monoclinic AgMn3I8 [C2/m]; hybrid DFT (HSE06); sizes of the largest moments within atomic spheres (Mn): 4.62 μB; sizes of the largest moments within atomic spheres (Ag): 0.14 μB
trigonal NaMnPuCl6 [P-31c]; hybrid DFT (HSE06); sizes of the largest moments within atomic spheres (Pu): 4.71 μB; sizes of the largest moments within atomic spheres (Mn): 4.50 μB
Sr5Fe3W2O15 [I4/m]; hybrid DFT (HSE06); sizes of the largest moments within atomic spheres (Fe): 3.98 μB
CoPtSbO6 [P42nm]; hybrid DFT (HSE06); sizes of the largest moments within atomic spheres (Co): 3.12 μB; sizes of the largest moments within atomic spheres (O): 0.10 μB
monoclinic MnPtO4 [P21/c]; hybrid DFT (HSE06); sizes of the largest moments within atomic spheres (Mn): 2.59 μB
trigonal K3Ag2VCl9 [P-3m1]; hybrid DFT (HSE06); sizes of the largest moments within atomic spheres (V): 1.77 μB; sizes of the largest moments within atomic spheres (Ag): 0.20 μB; sizes of the largest moments within atomic spheres (Cl): 0.14 μB
monoclinic MnGa2Br6Cl2 [C2/m]; hybrid DFT (HSE06); sizes of the largest moments within atomic spheres (Mn): 4.52 μB
rhombohedral Na4Fe2(PO4)3 [R-3c]; hybrid DFT (HSE06); sizes of the largest moments within atomic spheres (Fe): 3.82 μB
triclinic Ag6MgMo10O33 [P1]; hybrid DFT (HSE06); sizes of the largest moments within atomic spheres (Mo): 0.40 μB
triclinic MgIn6WO12 [P-1]; hybrid DFT (HSE06); sizes of the largest moments within atomic spheres (W): 0.92 μB
orthorhombic BaSr2RhO5 [Immm]; hybrid DFT (HSE06); sizes of the largest moments within atomic spheres (Rh): 0.51 μB; sizes of the largest moments within atomic spheres (O): 0.28 μB
orthorhombic Sr4N2Cl5 [Immm]; hybrid DFT (HSE06); sizes of the largest moments within atomic spheres (N): 0.18 μB
monoclinic PdAuF6 [P21/c]; hybrid DFT (HSE06); sizes of the largest moments within atomic spheres (Au): 0.59 μB
hexagonal Ta3MoS6 [P6322]; hybrid DFT (HSE06); sizes of the largest moments within atomic spheres (Mo): 0.68 μB
triclinic TiV3Sb2(PO4)6 [P1]; hybrid DFT (HSE06); sizes of the largest moments within atomic spheres (V): 1.54 μB; sizes of the largest moments within atomic spheres (Ti): 0.71 μB
Ni3B7O13Cl [F-43c]; hybrid DFT (HSE06); sizes of the largest moments within atomic spheres (Ni): 1.73 μB
hexagonal Zn2Co3O8 [P63mc]; hybrid DFT (HSE06); sizes of the largest moments within atomic spheres (Co): 0.82 μB; sizes of the largest moments within atomic spheres (O): 0.18 μB
orthorhombic K3Ba2F8 [Cmmm]; hybrid DFT (HSE06); sizes of the largest moments within atomic spheres (F): 0.27 μB
orthorhombic CeOsGeH2 [Cmcm]; hybrid DFT (HSE06); sizes of the largest moments within atomic spheres (Ce): 0.91 μB
monoclinic FeBr2 [C2/m]; hybrid DFT (HSE06); sizes of the largest moments within atomic spheres (Fe): 3.65 μB [experimental value: FeBr2 (P-3m1): ordered moment 3.9 μB (for Fe)]
LiPd(IO3)4 [P-1]; hybrid DFT (HSE06); sizes of the largest moments within atomic spheres (Pd): 0.59 μB
monoclinic AgHfGeO5 [C2/c]; hybrid DFT (HSE06); sizes of the largest moments within atomic spheres (Ag): 0.48 μB; sizes of the largest moments within atomic spheres (O): 0.22 μB
salesite (Cu(IO3)(OH)); hybrid DFT (HSE06); sizes of the largest moments within atomic spheres (Cu): 0.76 μB
monoclinic Fe5O(PO4)3 [P21/m]; hybrid DFT (HSE06); sizes of the largest moments within atomic spheres (Fe): 3.94 μB; sizes of the largest moments within atomic spheres (O): 0.12 μB